DFT results

Task: estimate the r2SCANh result for CaCuTeF (P4/nmm) (+1.5% biaxial strain in the (001) plane).
Answer: theoretical direct gap E_g,dir 2.803 eV, energy difference ΔE with respect to the unstrained lattice 2.551 meV/atom and average in-plane stress (tensile positive) 1.413 GPa

Task: estimate the r2SCANh result for MgCdO₂ (Pmmn).
Answer: theoretical direct gap E_g,dir 2.982 eV

Task: estimate the HSE06+D3 result for PdSe2Br2Cl4 (P-1) (at 6 GPa) (remark: doubtful: the cells may differ in a second way, such as a distortion that only some of them made, so their differences needn't come from the stated change).
Answer: theoretical direct gap E_g,dir 2.459 eV

Task: estimate the r2SCAN-L result for In₃Ga₂P₄As (Imm2) (-1.5% biaxial strain in the (001) plane).
Answer: theoretical direct gap E_g,dir 0.805 eV

Task: estimate the r2SCAN result for In₃GaPAs₃ (R3m) (remark: doubtful: the gap is so narrow that the bands may be crossed or inverted).
Answer: theoretical direct gap E_g,dir 0.069 eV

Task: estimate the HSE06 result for MgCdZn₂O₄ (R3m).
Answer: theoretical direct gap E_g,dir 2.004 eV and directional harmonic mean hole mass ⟨1/m_h*⟩⁻¹ 1.035 m_0

Task: estimate the M06-HF result for Li₂YAlSeS₃ (Pm) (on the lattice of Li2YScSeS3).
Answer: theoretical direct gap E_g,dir 7.125 eV

Q: What does r2SCAN+D3(BJ) give for GaAsSiSe (P3m1)?
A: The theoretical direct gap E_g,dir is 1.465 eV.

Task: estimate the HSE06 result for β-TaNO (+1% biaxial strain in the (001) plane).
Answer: theoretical direct gap E_g,dir 3.294 eV
Measurements on unstrained TaNO (P21/c) find a smallest direct gap of 2.67 eV (powder, optical).

Q: What does DD-RSH-CAM give for CsNa₂LaCl₆ (R3)?
A: The theoretical direct gap E_g,dir is 8.737 eV.

Q: What does HSE06 give for LiCaBN₂ (I-4m2)?
A: The theoretical direct gap E_g,dir is 3.885 eV.

Task: estimate the HSE03 result for MgAgInTe₃ (Cm).
Answer: theoretical direct gap E_g,dir 1.044 eV, VRH shear modulus G 13.63 GPa, Young's modulus (Voigt–Reuss–Hill average) 36.50 GPa, Poisson's ratio from the Hill-averaged bulk and shear moduli 0.339, polycrystalline longitudinal sound velocity 3.313 km s⁻¹ and S-wave velocity of the polycrystalline material 1.636 km s⁻¹

Q: What does HSE06 give for Be₄Te₃O (P-43m)?
A: The theoretical direct gap E_g,dir is 0.557 eV and the directional harmonic mean hole mass ⟨1/m_h*⟩⁻¹ is 0.339 m_0.

Task: estimate the sX-LDA result for HfSnO4 (Cmmm) (at 2.5 GPa).
Answer: theoretical direct gap E_g,dir 4.401 eV

Q: What does r2SCAN+SOC give for Pb₃ZnS₄ (P4/mmm) (on the lattice of Pb3SnS4) (remark: doubtful: the gap is so narrow that the bands may be crossed or inverted)?
A: The theoretical direct gap E_g,dir is 0.144 eV.

Q: What does HSE06 give for La₃O₄Br (P4/mmm)?
A: The theoretical direct gap E_g,dir is 4.204 eV.

Task: estimate the DD-RSH-CAM result for KAuS (Cmcm).
Answer: theoretical direct gap E_g,dir 4.157 eV

Q: What does GW (G0W0 from r2SCAN) give for In2Al2P3Sb (R3m) (+2% biaxial strain in the (11-20) plane)?
A: The theoretical direct gap E_g,dir is 0.977 eV.

Task: estimate the TPSSh result for La₂ScAlO₆ (R-3).
Answer: theoretical direct gap E_g,dir 5.476 eV

Task: estimate the HISS result for CdSiP₂ (cadmium silicon phosphide) (I-42d).
Answer: theoretical direct gap E_g,dir 2.275 eV
Experimentally, CdSiP2 (I-42d) has a smallest direct gap of 2.71 eV (chalcopyrite, 90 K, thermoreflectance).

Q: What does rSCAN give for Al3B4N7 (R3m) (at 10 GPa)?
A: The theoretical direct gap E_g,dir is 4.645 eV.

Task: estimate the evGW@r2SCAN result for 3R-silver gallium oxide (+4.5% shear strain between [1-100] and [11-20]).
Answer: theoretical direct gap E_g,dir 3.729 eV
Measurements on unstrained AgGaO2 (Pna21) find a band gap of 2.19 eV (powder).

Q: What does N12-SX give for Ca₂SnTe₃ (Immm)?
A: The theoretical direct gap E_g,dir is 1.629 eV.

Q: What does LDA give for MgCdTeS (Pm) (+1.8% shear strain between [001] and [010])?
A: The theoretical direct gap E_g,dir is 0.819 eV.